First-principles data

crystal  symmetry  system  theory  result  experiment
ordered Hf0.5Ti0.5S2  Pc  -  revPBE  hole effective mass (harmonic mean over directions) 0.410 m0  -
Co3NiSi8  Pm-3m  neutral Si vacancy, 24-atom cell, μi = μi(pure element)  SevenNet-l3i5 (machine-learned potential)  E_form 1.65 eV  -
stishovite (silica)  -  (110) surface, t_film = 12.0 Å  HSE  ionization potential (IP) 9.29 eV  SiO2 (amorphous): ionisation energy = 9.4 eV
Sb3As  R-3m  -  PET-OMat-S (machine-learned potential)  mixing enthalpy (reference states: Sb and As, both in space group R-3m) 9.461 meV/atom  -
ordered Al1.5Ga0.5O3  R3  neutral O vacancy (site 1 of 2), 40-atom cell, μi = μi(pure element)  GGA-PBE  E_form 5.29 eV  -
GeSnSi2O8  P2/m  -  GGA-PBEsol  mean separation ⟨d⟩ between silicon and its 6 closest neighbors 1.814 angstrom; mean separation ⟨d⟩ between tin and its 6 closest neighbors 2.024 angstrom  -
dicalcium nitride  R-3m  (10-11) surface, t_film = 9.1 Å  r2SCAN+D3(BJ)  average DOS within approximately ±0.2 eV of the Fermi level 0.350 states/eV per atom  -
TiSSe  P3m1  neutral Se self-interstitial, 27-atom simulation cell  r2SCAN+rVV10  average DOS within approximately ±0.4 eV of the Fermi level 0.367 states/eV per atom  -
YNi4B  P6/mmm  -  SevenNet-l3i5 (machine-learned potential)  V/N 12.4 A^3/atom  -
Cs5AgSe3  P31m  neutral Se vacancy, 27-atom cell  HSEsol  calculated largest eigenvalue gap in the neighborhood of the Fermi level 1.987 eV; calculated highest occupied to lowest unoccupied eigenvalue gap 1.987 eV  -
CoPd2Ni  Pmm2  -  MACE-MPA-0 (machine-learned potential)  Hill-averaged shear modulus GH 68.44 GPa; Young's modulus E in the Hill approximation 182.4 GPa; Poisson's ratio (Hill) 0.333; polycrystalline longitudinal sound velocity 5.164 km s⁻¹; isotropic aggregate VS 2.586 km s⁻¹; θD from the mean sound velocity 363.5 K  -
Si2CGe  R3m  (11-20) surface, t_film = 5.0 Å  GGA-PBEsol  E_surf 0.81 J m⁻²  -
NaPd3  I4/mmm  Au substituting for Pd (site 1 of 2), substituted fraction x = 1/24  PET-OMat-S (machine-learned potential)  substitutional energy -0.40 eV  -
zinc-blende AlP  F-43m  neutral P vacancy, 32-atom cell  PBE+D3(BJ)  calculated largest eigenvalue gap in the neighborhood of the Fermi level 1.482 eV; calculated highest occupied to lowest unoccupied eigenvalue gap 0.000 eV  undoped AlP (zincblende, F-43m): band gap = 2.41 eV (300 K, indirect)
demicheleite-(Cl) (bismuth sulfochloride)  -  -  PET-MAD-S 1.6+D3(BJ) (machine-learned potential)  V/N 25.8 A^3/atom  volume = 25.33 Å³/atom (diffraction)
NiCuAl  I4mm  (110) surface, t_film = 6.2 Å  GGA-PBEsol  E_surf 1.64 J m⁻²  -